Computed values

We ran r²SCAN on C: diamond with 1 S, 2 Si and 1 H added, and 3 C removed, in charge state −1, structure ba7e73 and found that its total energy change from the initial state is -7.61 eV.
When LaAuSb2 (space group P4/nmm) is calculated with r2SCAN+rVV10, the magnetic moment per atom is 0.00 μB per atom.
When CdSnCl6 (space group R-3) is calculated with TASK, the computed Eg,dir^TASK − Eg,fund^TASK is 0.05 eV.
When LaTeBr (space group Pnma) is calculated with r²SCAN, the magnetic moment per atom is 0.00 μB per atom.
We ran r2SCAN+U on La2MgNiO6 (space group R-3) and found that its calculated density is 6.65 g cm⁻³ and its formation energy ΔEcp relative to the most competing phases is -9 meV per atom.
We ran r²SCAN on Ba5Ta2O10 (space group Pm) and found that its cell volume per atom is 17.2 Å^3/atom.
We ran VASP (PBEsol with hybrid band edges) on GaAs doped to 10^18 cm⁻³ with zinc and grown at 875 °C with the anion chemical potential a fraction 0.45 of the way from the anion-poor to the anion-rich limit (remark: in holes, at the solubility limit) and found that its doping limit in cm⁻³ (log10) is 19.94.
When ordered AgBr0.25Cl0.75 (space group Pm-3m) is calculated with r2SCAN+rVV10, the cell volume per atom is 21.5 Å^3/atom.
We ran r2SCAN+rVV10 on the (010) facet of CaThSi3 (space group Cmmm) (another cut) and found that its surface energy γ is 1.38 J/m^2.
When β-zirconium chloronitride is calculated with HSE06, the computed smallest valence-to-conduction band separation at the same k-point is 3.17 eV. In the lab, it shows a smallest direct gap of 3.4 eV (at an unstated temperature, by optical absorption).
We ran r²SCAN on ScW2B4 (space group Immm) and found that its calculated density is 10.83 g cm⁻³, its formation energy ΔEcp relative to the most competing phases is -1 meV per atom, its cohesion energy is 7.05 eV atom⁻¹ and its DOS at EF is 0.17 per eV per atom.
When TlBeAsS3 (space group Cmce) is calculated with HSE06, the computed band gap is 2.25 eV.